How well do first-principles methods describe Y2HfS5 (Pnma)?

Volume: calculated: r²SCAN+rVV10 20.02 Å³/atom; r2SCAN 20.26 Å³/atom | measured: 19.96 Å³/atom (diffraction)